Simulation summary

CrTi2O5 (space group P-1) by r2SCAN+U → bulk modulus B0 204 GPa
Ti2VMo3Os (space group Pnma) by r2SCAN → bulk modulus B0 228 GPa
Zr3TiSn4O12 (space group R-3) by r2SCAN → bulk modulus B0 30 GPa
Cs3Ge8Si15 (space group Pm-3n) by r2SCAN → bulk modulus B0 66 GPa
CuReO4 (space group Pnma) by r2SCAN+U+rVV10 → bulk modulus B0 38 GPa [lab value: CuReO4 (I41cd): bulk modulus = 26 GPa (295 K, synchrotron X-ray diffraction in a diamond anvil cell with helium)]
NbO(AsO4) (space group Cc) by r2SCAN → bulk modulus B0 57 GPa
MgTe2O5 (space group P42/nbc) by r2SCAN → bulk modulus B0 58 GPa
GeSe (space group P213) by r2SCAN+rVV10 → bulk modulus B0 18 GPa [lab value: GeSe (Pnma): bulk modulus = 37.9 GPa]
Mg2ZnO3 (space group P4/mmm) by r2SCAN → bulk modulus B0 175 GPa
V6O13 (space group C2/m) by r2SCAN → bulk modulus B0 185 GPa
rutile OsO2 by r2SCAN → bulk modulus B0 311 GPa
TiTaAl2 (space group I4/mmm) by PBEsol → bulk modulus B0 145 GPa
Nb2O5 (space group C2/m) by r2SCAN+rVV10 → bulk modulus B0 66 GPa
Pr3Cu3Sb4 (space group I-43d) by r2SCAN → bulk modulus B0 77 GPa
α-HfNI by r2SCAN → bulk modulus B0 32 GPa
FeCo3Al2 (space group P-3m1) by r2SCAN → bulk modulus B0 192 GPa
B2AsP (space group P3m1) by r2SCAN → bulk modulus B0 155 GPa
TaNbAu (space group P4/nmm) by PBEsol → bulk modulus B0 206 GPa
NdCuZn (space group Pnma) by r2SCAN → bulk modulus B0 71 GPa
Lu4GaTe3 (space group P2/c) by r2SCAN → bulk modulus B0 62 GPa
Ba2TiO4 (space group P21/c) by PBEsol → bulk modulus B0 71 GPa
Tl2GeO3 (space group P21/c) by r2SCAN → bulk modulus B0 19 GPa
half-Heusler ScAuSn (space group F-43m) by r2SCAN → bulk modulus B0 101 GPa
NbGe2 (space group I4/mmm) by r2SCAN → bulk modulus B0 152 GPa